Calculated properties

Compound	Theory	Calculated least direct gap [eV]	observed
alpha-germanium selenide	HSE	1.41	smallest direct gap = 1.15 eV (single crystal, room-temperature absorption)